1. kotoite-type trimagnesium diborate: r2SCANh calculated direct band gap 7.52 eV
2. 2H-tungsten(IV) selenide: B3LYP (remark: it relaxed far from the starting structure) calculated direct band gap 2.19 eV; vs observed: smallest direct gap 1.71 eV (2H, 77 K, A exciton transition energy, exciton binding not added)
3. manganese selenophosphate (MnPSe3) in R-3, after r2SCAN+rVV10 structural relaxation: G0W0@r2SCAN+U calculated direct band gap 2.98 eV; vs observed: optical gap 2.5 eV
4. KZn4(BO3)3 in P2/c: HSEsol calculated direct band gap 4.76 eV
5. Pb3BiV3O12 in Cc, at the r²SCAN equilibrium geometry: r2SCAN0 calculated direct band gap 4.79 eV
6. perite (PbBiO2Cl): LAK calculated direct band gap 2.76 eV; vs observed: optical gap 2.45 eV (at an unstated temperature, by diffuse reflectance, on a powder)
7. chalcopyrite lithium gallium ditelluride in I-42d, after r2SCAN+rVV10 structural relaxation: CAM-B3LYP calculated direct band gap 5.07 eV; vs observed: band gap 2.31 eV (chalcopyrite)
8. LiYbW2O8 in P2/c: DFT-HSE06 calculated direct band gap 4.53 eV
9. perovskite potassium zinc trifluoride in Pm-3m: BEEF-vdW calculated direct band gap 5.18 eV
10. lorandite (TlAsS2), after r2SCAN+rVV10 structural relaxation: DFT-HSE06 calculated direct band gap 2.39 eV; vs observed: band gap 1.8 eV (lorandite)
11. half-Heusler HfCoSb: optB88-vdW calculated direct band gap 1.86 eV
12. CsSmCdSe3 in Cmcm, after r2SCAN+rVV10 structural relaxation: DD-r2SCANH (remark: 4f levels left out) calculated direct band gap 3.69 eV; vs observed: band gap 2.47 eV (single crystal, (010) face)
13. Cd12Ge17B8O58 in P-4, at the r²SCAN equilibrium geometry: CAM-B3LYP calculated direct band gap 7.14 eV
14. Ba2BiInS5 in Cmc21, on the r2SCAN+rVV10 structure: QSGW calculated direct band gap 3.47 eV
15. La10OSe14 in I41/acd, on the r2SCAN+rVV10 structure: G0W0@r2SCAN calculated direct band gap 2.84 eV
16. trigonal Se in P3221: revPBE+D3 calculated direct band gap 0.38 eV; vs observed: smallest direct gap 1.95 eV (at an unstated temperature)
17. Tl2BiP2S7 in C2/c: r2SCANh calculated direct band gap 3.04 eV
18. lanthanum oxide bromide (LaOBr) in P4/nmm, at the r²SCAN equilibrium geometry: LAK calculated direct band gap 4.53 eV; vs observed: optical gap 5.35 eV (powder, diffuse reflectance edge)
19. monoclinic gallium sesquioxide: DFT-HSE06 calculated direct band gap 4.17 eV; vs observed: smallest direct gap 4.76 eV (β, monoclinic)
20. orthoferrite YbFO in Pnma: r2SCAN+D3 calculated direct band gap 0.21 eV; vs observed: optical gap 2.1 eV (orthorhombic)
21. bismuth tungsten oxide (Bi2WO6) in Pca2_1, at the r²SCAN equilibrium geometry: CAM-B3LYP calculated direct band gap 6.30 eV
22. K2EuSiSe5 in P2_1/c: DFT-HSE06 calculated direct band gap 2.26 eV; vs observed: band gap 2.0 eV (monoclinic)
23. LiN3 in C2/m: DFT-HSE06 calculated direct band gap 5.60 eV
24. thallium lead triiodide (TlPbI3) in Cmcm: DFT-PBE calculated direct band gap 2.16 eV; vs observed: band gap 2.3 eV